Computed values

Calculations on the neutral boron interstitial in tetragonal MgSc2Sn (No. 123) (32-atom cell) with DFT-PBEsol yield a near-Fermi-level density of states (DOS, window half-width ≈ 0.4 eV) of 0.867 states/eV per atom. With DFT-HSE06, we obtain for chlorine incorporated on the tellurium sublattice in monoclinic Cu2AlTeSe2 (No. 8) (1 in 6) a near-Fermi-level density of states (DOS, window half-width ≈ 0.4 eV) of 0.396 states/eV per atom. When RuSe2 (Pa-3) is measured, the volume is 17.42 Å³/atom (diffraction). With rVV10, we obtain for monoclinic RuSe2 (No. 12) a mean atomic volume of 21 Å3/atom. With DFT-PBEsol, we obtain for the (11-20) surface of CdZn4Se4Te (R3m) (6.1 Å film) a CBM depth below vacuum of 3.8 eV. Calculations on palladium incorporated on the gold sublattice in rhombohedral Ba2MgAu6Si (No. 166) (1 in 18) with DFT-PBEsol yield a near-Fermi-level density of states (DOS, window half-width ≈ 0.4 eV) of 0.416 states/eV per atom. Calculations on monoclinic NaLaCoWO6 (No. 11) with PBE0 yield a computed largest energy gap near the Fermi level of 3.731 eV, a computed energy gap between occupied and unoccupied states of 3.731 eV and a maximum atom-resolved spin moment of 2.686 μ_B. Calculations on lead incorporated on the silver sublattice in tetragonal ScAg4 (No. 87) (6.25% Pb) with HISS yield a near-Fermi-level density of states (DOS, window half-width ≈ 0.4 eV) of 0.261 states/eV per atom. Calculations on monoclinic ordered In0.2Ga0.6Al0.2Sb(010) surface (No. 8) (6.6 Å film) with r2SCAN+D3(BJ) (remark: doubtful: it includes the strain energy of another functional's geometry) yield a surface formation energy of 0.7 J m-2. Calculations on a neutral nickel antisite on the palladium site in tetragonal VPdNi6 (No. 123) (32-atom cell) with DFT-r2SCAN (remark: doubtful) yield an average outward displacement of the defect's nearest neighbors of -0.057 angstrom and a largest host-atom relaxation distance of 0.061 angstrom. With DFT-r2SCAN, we obtain for tetragonal Na2CdSiSe4(100) surface (No. 121) (11.2 Å film) a CBM depth below vacuum of 3.5 eV. Calculations on hexagonal CsMnBr3(10-10) surface (No. 194) (19.6 Å film) with DFT-r2SCAN (remark: not the ground state) yield an ionization energy of 5.0 eV. With DFT (LDA), we obtain for a neutral oxygen vacancy (2-fold site) in monoclinic PbTiO3 (No. 11) (30-atom cell, from the pure elements) (remark: doubtful: it includes the strain energy of another functional's geometry) a formation energy of 4.8 eV. With DFT-PBEsol, we obtain for nickel incorporated on the zinc sublattice in tetragonal Cu2ZnSnS4 (No. 82) (1 in 4) (remark: doubtful: the moment doesn't fit the electron count, so bands are partly filled on this k-mesh) a net spin magnetisation per cell of 0.593 μ_B and a maximum atom-resolved spin moment of 0.287 μ_B. With DFT-PBEsol, we obtain for hexagonal NpIrSn(10-10) surface (No. 189) (19.0 Å film) a surface formation energy of 1.5 J m-2. With r2SCAN+D3(BJ), we obtain for P substituting for Se in CaYSe2 (R-3m) (1 in 14) a substitution energy E_sub of 0.3 eV. With DFT-PBEsol, we obtain for rhombohedral Be2Zn3Se5(11-20) surface (No. 160) (7.7 Å film) a surface formation energy of 0.4 J m-2.